First-principles data

Crystal & Space group & System & lab value & Theory & Remark & Result \\
\hline
zinc-blende AlN & - & - & band gap = 5.34 eV (zincblende) & LDA & - & computed bandgap 3.23 eV \\
sodium indium tungsten oxide (NaInW$_{2}$O$_{8}$) & I$\bar{4}$, tetragonal & - & - & PET-MAD-S 1.6 (machine-learned potential) & without LO-TO splitting & maximum zone-center phonon frequency (no LO-TO splitting) 921 cm^-1 \\
BN & - & sheet, -1% biaxial strain in its plane & - & PBEsol & - & mean distance to the closest neighbouring atom 1.432 angstrom; thickness between the outermost atoms 0.000 angstrom; minimum first-shell coordination distance d$_{min}$ of B 1.432 angstrom; distance from B to its farthest first-shell neighbor 1.432 angstrom \\
tin bismuth scandium telluride (SnBiScTe$_{4}$) & R3m, rhombohedral & - & - & rev-vdW-DF2 & - & average electron effective mass 0.94 m_e \\
anti-Ruddlesden–Popper Bi$_{2}$Ca$_{4}$O & - & - & - & PET-OMAD-S (machine-learned potential) & - & volume 25.7 Å3/atom \\
tetragonal CsO$_{2}$ & I4/mmm, tetragonal & - & highest zone-centre phonon = 1136 cm⁻¹ (single crystal, Raman) & LDA & without LO-TO splitting & maximum zone-center phonon frequency (no LO-TO splitting) 1208 cm^-1 \\
ordered Sn$_{1.5}$Ge$_{3.5}$C & Cm, monoclinic & - & - & optB86b-vdW & - & formation enthalpy 0.45 eV atom⁻¹ \\
tantalum tungsten germanide (Ta$_{2}$WGe$_{6}$) & C222, orthorhombic & -4.5% uniaxial strain along [100] & - & PBE & - & distance from W to its farthest first-shell neighbor 2.954 angstrom; mean ε$_{trans}$ 1.004 % \\
Fe-Pt-Ni compound FePt$_{2}$Ni & P$\bar{6}$m2, hexagonal & - & - & PBEsol & - & mean ρ$_{0}$ × λ over crystal directions 7.181 10⁻¹⁶ Ω m²; in-plane ρλ product 5.439 10⁻¹⁶ Ω m²; c-axis resistivity scaling figure of merit (ρ$_{0λ}$) 19.98 10⁻¹⁶ Ω m² \\
ordered YTa$_{0.5}$Nb$_{0.5}$O$_{4}$ & C2, monoclinic & +3% uniaxial strain along [010], other dimensions held & - & HSE06@PBE & - & computed E$_{g}$ (direct) 5.963 eV \\
yttrium chloride (YCl$_{3}$) & - & freestanding sheet, -1.5% biaxial strain in its plane & - & HSE06@PBE & - & E$_{vac}$ − E$_{VBM}$ 9.36 eV \\
zirconium titanium tin selenide (ZrTiSnSe$_{6}$) & - & freestanding sheet & - & HSE06 & - & E$_{vac}$ − E$_{VBM}$ 6.04 eV \\